Simulation summary

Crystal & Space group & Case & Method & Remark & Result & experiment \\
\hline
VHfSiN & R3m & - & PET-MAD-S 1.6 (machine-learned potential) & - & E$_{f}$ -0.9 eV atom⁻¹ & - \\
YTaO$_{4}$ & P$\bar{4}$m2, tetragonal & - & PBEsol & doubtful & hole conductivity effective mass (directional harmonic mean) 1.352 m0 & - \\
hcp Ag & P6$_{3}$/mmc, hexagonal & - & PBEsol & - & mean density of states in a window of roughly ±0.2 eV centred on E$_{F}$ 0.288 states/eV per atom; direction-averaged ω$_{p}$ 9.042 eV; Drude plasma frequency for light polarized in the basal plane 9.034 eV; ħω_p,c 9.060 eV; product of resistivity and electron mean free path, averaged over directions 8.245 10⁻¹⁶ Ω m²; basal-plane ρλ 8.026 10⁻¹⁶ Ω m² & Ag (Fm-3m): plasma energy 9.12 eV (Drude model), plasma energy 8.88 eV (Drude fit to reflectance), plasma energy 9.1 eV (300 K, infrared Drude fit) \\
SeO$_{2}$ & P4$_{1}$2$_{1}$2, tetragonal & - & PBE & - & cell volume per atom 16 Å³/atom & SeO2 (P42/mbc): volume 14.75 Å³/atom (286 K, diffraction) \\
GeO$_{2}$ & I4$_{1}$/amd, tetragonal & - & rigid-ion Morse (force field) & - & lowest zone-centre optic mode frequency (negative when imaginary) 240.2 cm^-1 & - \\
GeSSe & - & nanosheet, in-plane strain: +2%, biaxial & PBE+D3(BJ)-ATM+SOC & - & strain energy 8.912 meV/atom; average in-plane stress σ$_{2D}$ (+ tensile, − compressive) 1.914 N/m & - \\
Zn$_{3}$P$_{2}$O$_{8}$ & C2/c, monoclinic & +0.8% uniaxial strain parallel to [010] & PBE & - & strain energy 0.137 meV/atom; σ (uniaxial, tension positive) 0.474 GPa & - \\
GeSi5N8 & I-4 & +3% biaxial strain in the (110) plane, other dimensions held & PBE & doubtful & hole conductivity effective mass (directional harmonic mean) 1.329 m0; strain energy 31.02 meV/atom & - \\
NdOBr & Cmme, orthorhombic & +1.5% uniaxial deformation along [100], cell otherwise fixed & PBEsol & - & largest local spin magnetic moment μ$_{spin}$ 2.833 Bohr magnetons; strain energy 1.789 meV/atom; σ (uniaxial, tension positive) 2.149 GPa & - \\
La$_{4}$Ti$_{2}$VO$_{12}$ & P$\bar{1}$, triclinic & - & PBE+U & - & lattice parameter along the a axis 5.586 angstrom; lattice parameter b 5.600 angstrom; c 9.339 angstrom & - \\
Gd$_{2}$CoTiO$_{6}$ & Fm$\bar{3}$m, cubic & - & PET-OMat-S (machine-learned potential) & - & cell volume per atom 11 Å³/atom & - \\
Ta$_{3}$Ni$_{8}$Al & R3m, rhombohedral & - & r2SCAN & - & E$_{f}$ -0.3 eV atom⁻¹ & - \\
MgGeNAs & P3m1, trigonal & - & PBE & doubtful & electron effective mass 0.12 m0 & - \\
NbMo2CrN4 & P2/m & +3% biaxial strain in the (100) plane, other dimensions held & MACE-MPA-0 (machine-learned potential) & - & strain energy 42.10 meV/atom; average in-plane stress (tensile positive) 20.87 GPa & - \\
PbZrO3 & P4mm & +2.4% biaxial strain in the (100) plane & SevenNet-0+D3(BJ) (machine-learned potential) & - & cell volume per atom 15 Å³/atom & unstrained PbZrO3 (Pbam): volume 14.25 Å³/atom (300 K, diffraction) \\
HfSTe & - & nanosheet & HSE06 & - & calculated band gap 0.2 eV & - \\
Na2PtO2 & Immm & +2.4% biaxial strain in the (001) plane & PBE & - & electron effective mass 0.93 m0 & - \\
Ge$_{3}$Si & P$\bar{6}$m2, hexagonal & - & PET-MAD-S 1.6 (machine-learned potential) & - & E$_{f}$ 0.0 eV atom⁻¹ & - \\
HgBr$_{2}$ & - & nanosheet & TPSS & - & hole conductivity effective mass (directional harmonic mean) 1.311 m0 & - \\
MgPd$_{3}$ & Cmmm, orthorhombic & -2.4% uniaxial strain parallel to [001] & vdW-DF-C09 & doubtful: the average over energy may be far from the value at the Fermi level itself, and can even change the other way & mean density of states in a window of roughly ±0.2 eV centred on E$_{F}$ 0.697 states/eV per atom; ⟨v$_{F}$⟩ 4.137 10⁵ m/s & - \\
InGa3TeSe3 & P3m1 & +3.6% shear strain between [1-100] and [11-20] & PBE+D3(BJ) & - & calculated minimum direct energy gap 0.245 eV & - \\
Ba2SrTi3O9 & Cmmm & - & r2SCAN & - & maximum distance from Sr to its first-shell neighbors 2.809 angstrom & - \\
ReSTe & R3m, rhombohedral & - & LDA & - & mean density of states in a window of roughly ±0.2 eV centred on E$_{F}$ 0.812 states/eV per atom; ⟨v$_{F}$⟩ 2.860 10⁵ m/s & - \\
R-Nb$_{2}$O$_{5}$ & - & +2% equibiaxial strain in (001), other strain components zero & HSE06@PBE & doubtful: the result may owe much to the strain of another method's geometry & calculated band gap 4.3 eV & unstrained Nb2O5 (phase not stated): band gap 3.4 eV (approximate) \\
TiSiC$_{2}$ & P3m1, trigonal & ordered, space group P3m1, 12% unlike pairs & PBE & doubtful: it includes the strain energy of another functional's geometry & energy per atom referenced to the P63mc atomic arrangement -56.28 meV/atom & - \\
SnC & P3m1, trigonal & - & SevenNet-l3i5 (machine-learned potential) & - & cell volume per atom 16 Å³/atom & - \\
Cd2HgTe3 & I-4m2 & -2.4% biaxial strain in the (001) plane & PBEsol & - & cell volume per atom 34 Å³/atom & - \\
In$_{4}$Ga$_{2}$PAs$_{5}$ & P3m1, trigonal & 3 GPa & PBEsol & - & cell volume per atom 25 Å³/atom & - \\
Ba$_{2}$Cd$_{2}$BiAsF$_{2}$ & P4mm, tetragonal & under biaxial strain of -0.5% in the (001) plane & PBE & - & lattice strain Δd/d$_{0}$ of the (001) planes 0.577 % & - \\
AlPO$_{4}$ & I$\bar{4}$, tetragonal & - & GLLB-SC & - & calculated minimum direct energy gap 10.27 eV & - \\
Ba$_{2}$ZrTiO$_{6}$ & Fm$\bar{3}$m, cubic & 10 GPa & GW (G₀W₀@PBE) & - & calculated band gap 3.9 eV & Ba2ZrTiO6 (alloy, Pm-3m) at ambient pressure: band gap 3.3 eV (diffuse reflectance) \\
Gd$_{2}$GaAlO$_{6}$ & Cm, monoclinic & - & LAK & - & net magnetic moment μ 1.4 Bohr magnetons per atom & - \\